First-principles data

RuAsSe (#4)
functional: HSE06
remark: doubtful: it includes the strain energy of another functional's geometry
formation energy: -0.63 eV/atom

Y4Mg5Ca (#123), (101)-oriented surface, d_slab = 11.1 Å
functional: r²SCAN
work function: 3.13 eV

tetradymite-type Bi2Se2Te, Ag-on-Bi substitution, 1/14 substitution
functional: HSE06+D3(BJ)
remark: doubtful: the k-mesh, or the interpolation on it, may be too coarse
calculated widest gap near the Fermi level: 1.173 eV
lab value: undoped Bi2Se2Te (alloy, R-3m): band gap = 0.25 eV (ARPES at 10-80 K)

WZrSi (#62), (001)-oriented surface, d_slab = 8.2 Å
functional: LDA
density of states within about 0.2 eV of the Fermi level: 0.717 states/eV per atom

Al3RhMg2 (#194), (10-10)-oriented surface, d_slab = 13.6 Å
functional: r²SCAN
density of states within about 0.2 eV of the Fermi level: 0.391 states/eV per atom

TiAg2Cs2Te4 (#3)
functional: HSE06
calculated band gap: 1.56 eV

Ru2WSi (#123), (110)-oriented surface, d_slab = 4.0 Å
functional: r2SCAN+SOC
density of states within about 0.2 eV of the Fermi level: 1.029 states/eV per atom

AlGa3N3As (#8), neutral antisite N on the As sublattice, calculated in a cell of 32 atoms
functional: PBEsol
density of states within about 0.4 eV of the Fermi level: 0.046 states/eV per atom